First-principles data

With DFT-PBEsol, we obtain for zircon-type YAsO₄ (I4₁/amd) a calculated bandgap energy of 3.79 eV.
With DFT-PBEsol, we obtain for TiC (P6₃mc) a calculated bandgap energy of 0.27 eV.
Experimentally, unstrained InAs (zinc blende, F-43m) has a band gap of 0.36 eV. With DFT (LDA), we obtain for cubic InAs (F4̄3m) (uniaxial [111] strain of +1.5%, laterally clamped) a calculated bandgap energy of 0.00 eV.
Calculations on Hf₃CN₂ (P3̄m1) with DFT (LDA) yield a calculated bandgap energy of 0.00 eV.
With PBE+rVV10L, we obtain for PbCd₂GeO₆ (R3) (same cell size and shape as Cd₂SnGeO₆) a calculated bandgap energy of 0.42 eV.
With AM05, we obtain for Cu₂FCl (P4/mmm) (pressure: 2 GPa) a calculated bandgap energy of 0.00 eV.
As measured, unstrained Se (P3121) has a band gap of 1.8 eV (298 K). With DFT-HSE06, we obtain for Se (P3₁21) (-0.75% biaxial strain parallel to (0001)) a calculated bandgap energy of 1.04 eV.
In experiments on GaAl2N3 (alloy, P63mc), the band gap is 4.87 eV (film, optical transmittance and reflectance). With HSE06@PBE, we obtain for GaAl2N3 (P-3m1) (+3.6% biaxial strain in the (10-10) plane) a calculated bandgap energy of 3.24 eV.
In the lab, GaN (zincblende, F-43m) at ambient pressure shows a band gap of 3.3 eV (extrapolated to 0 K). Calculations on zinc-blende GaN (pressure: 4 GPa) with HSE06@PBE yield a calculated bandgap energy of 3.18 eV.
Calculations on CaY2CrO6 (R-3) (-3% biaxial strain in the (0001) plane) with BLYP yield a calculated bandgap energy of 0.00 eV.
Calculations on Pt₃PdTe₄ (Cm) (ε_biax = +2% in the (010) plane, all other strains zero) with DFT (LDA) yield a calculated bandgap energy of 0.00 eV.
With PBEsol0, we obtain for ZnHgTe₂ (R3m) a calculated bandgap energy of 1.44 eV.
With HSE06@PBE, we obtain for GeSi₃O₈ (C2/m) (-1% biaxial strain parallel to (100)) a calculated bandgap energy of 6.13 eV.
Calculations on CsAlO2 (Fd-3m) with WC yield a calculated bandgap energy of 4.36 eV.
With HSE06@PBE, we obtain for Al₃YIn₂N₆ (Cm) a calculated bandgap energy of 2.60 eV.
Calculations on GaAl₃Te₄ (I422) with TPSS yield a calculated bandgap energy of 0.00 eV.
Experiment gives SnS1.6Se0.4 (alloy, P-3m1) an optical gap of 1.9 eV (300 K, piezoreflectance). With DFT (LDA), we obtain for Sn₅S₈Se₂ (P3̄m1) (P3̄m1 configuration, 10% heteroatomic pairs) a calculated bandgap energy of 0.68 eV.
Experiment gives AlP (F-43m) at ambient pressure a band gap of 2.45 eV (300 K, indirect absorption edge). With PBE0@PBE, we obtain for AlP (P63mc) (at 10 GPa) a calculated bandgap energy of 3.20 eV.
Calculations on TiPd2Hg (Fm-3m) with DFT-PBE yield a calculated bandgap energy of 0.00 eV.
When GaAs0.2Sb0.8 (alloy, F-43m) is measured, the band gap is 0.68 eV (polycrystal, 300 K, optical). Calculations on Ga₅AsSb₄ (P4/mmm) with DFT-PBE yield a calculated bandgap energy of 0.00 eV.
With optB88-vdW, we obtain for NbPO₅ (Cc) (remark: doubtful: the cell's symmetry or starting geometry may have kept it from a lower structure) a calculated bandgap energy of 2.76 eV.
With DFT-PBE, we obtain for GaAl2P3 (Imm2) a calculated bandgap energy of 1.65 eV.
Experiment gives ZnGeN2 (Pna21) a band gap of 3.2 eV. Calculations on ZnGeN₂ (R3m) with HSEsol yield a calculated bandgap energy of 0.48 eV.
With PBE+D3(BJ), we obtain for BaPbF4 (P4/nmm) a calculated bandgap energy of 4.15 eV.
Calculations on Fe₃Mn₃HfSiGe₅ (P2) (+0.8% biaxial strain parallel to (100)) with AM05 yield a calculated bandgap energy of 0.00 eV.
Calculations on NaLaZr2O6 (Pmma) (+3.6% biaxial strain in the (010) plane) with LAK yield a calculated bandgap energy of 4.05 eV.
Calculations on ZrPtS2Se2 (P3m1) with DFT (LDA) yield a calculated bandgap energy of 0.00 eV.
When AlGaO3 (alloy, R-3c) is measured, the band gap is 6.45 eV (film, XPS energy-loss onset). Calculations on AlGaO₃ (R32) (ε_biax = +1.5% in the (0001) plane, all other strains zero) with HSE06@PBE yield a calculated bandgap energy of 5.43 eV.
When unstrained Bi2Te3 (rhombohedral tetradymite, R-3m) is measured, the band gap is 0.13 eV (earlier experiments). Calculations on Bi₂Te₃ (R3̄m) (+1% biaxial strain parallel to (0001)) with HSEsol yield a calculated bandgap energy of 0.44 eV.
Calculations on ZnSiN₂ (R3m) (+1.6% biaxial strain parallel to (0001)) with PBE0@PBE yield a calculated bandgap energy of 2.55 eV.
With HSE06@PBE, we obtain for Al4Se3S (P3m1) a calculated bandgap energy of 1.89 eV.
Calculations on Pb₄SSeTe₂ (C2) with AM05 yield a calculated bandgap energy of 0.59 eV.